Computed values

cation-ordered rock-salt lithium orthoniobate
functional: HSE06 hybrid DFT
theoretical largest gap near EF: 5.646 eV
theoretical E_LUMO − E_HOMO: 5.646 eV

orthorhombic BaCaSn2O6 (Pmn21), neutral Sn vacancy (V(Sn)), calculated in a cell of 40 atoms
functional: HISS
remark: doubtful
theoretical largest gap near EF: 1.449 eV

tetragonal Fr2PtH4 (I4/mmm)
functional: HSE06 hybrid DFT
theoretical largest gap near EF: 3.188 eV
theoretical E_LUMO − E_HOMO: 3.188 eV

akimotoite (magnesium metasilicate), Au substitutional on Si (Au(Si)), 1 out of 8
functional: LC-ωPBE
remark: doubtful
theoretical largest gap near EF: 7.755 eV
experiment: undoped MgSiO3 (enstatite, Pbca): band gap = 8.8 eV (300 K, normal-incidence specular reflectance)

trigonal Ba5Ta4O15 (P-3m1), Sc substitutional on Ta (Sc(Ta)) (3-fold site), 1 out of 4
functional: HSE06 hybrid DFT
theoretical largest gap near EF: 1.918 eV
theoretical E_LUMO − E_HOMO: 0.967 eV
total magnetic moment per cell: 2 μB
largest on-site spin moment: 0.567 μB
experiment: undoped Ba5Ta4O15 (P-3m1): band gap = 3.98 eV (powder, UV-vis diffuse reflectance)

trigonal Ga7AlTe3Se5 (P3m1)
functional: HSE06+D3(BJ)
theoretical largest gap near EF: 1.140 eV
theoretical E_LUMO − E_HOMO: 1.140 eV

monoclinic BaGa4O7 (C2/c), S substitutional on O (S(O)) (site 3 of 4), 1 out of 14
functional: r2SCAN meta-GGA
theoretical largest gap near EF: 3.076 eV
theoretical E_LUMO − E_HOMO: 3.076 eV

monoclinic Sr2CoTeO6 (P21/c), Mn substitutional on Co (Mn(Co)), 1 out of 4
functional: r2SCAN meta-GGA
remark: doubtful
theoretical largest gap near EF: 1.052 eV
theoretical E_LUMO − E_HOMO: 1.052 eV

orthorhombic TlCuHfS3 (Cmcm), P substitutional on S (P(S)) (3-fold site), 1 out of 18
functional: HSE06 hybrid DFT
theoretical largest gap near EF: 1.554 eV
theoretical E_LUMO − E_HOMO: 0.000 eV

monoclinic W3MoSSe7 (Pm), neutral Se vacancy (V(Se)) (site 2 of 7), calculated in a cell of 24 atoms
functional: HSE06 hybrid DFT
theoretical largest gap near EF: 0.728 eV
theoretical E_LUMO − E_HOMO: 0.728 eV

tetragonal KNaWO2F4 (P4/nmm), N substitutional on O (N(O)) (site 1 of 2), 12.5% N doping
functional: DD-RSH-CAM
theoretical largest gap near EF: 5.916 eV
theoretical E_LUMO − E_HOMO: 5.916 eV
total magnetic moment per cell: 1 μB
largest on-site spin moment: 0.679 μB

tetragonal Rb2SeBr4 (I4/mmm), Te substitutional on Br (Te(Br)), 1 out of 16
functional: DFT-LDA
remark: doubtful
theoretical largest gap near EF: 1.174 eV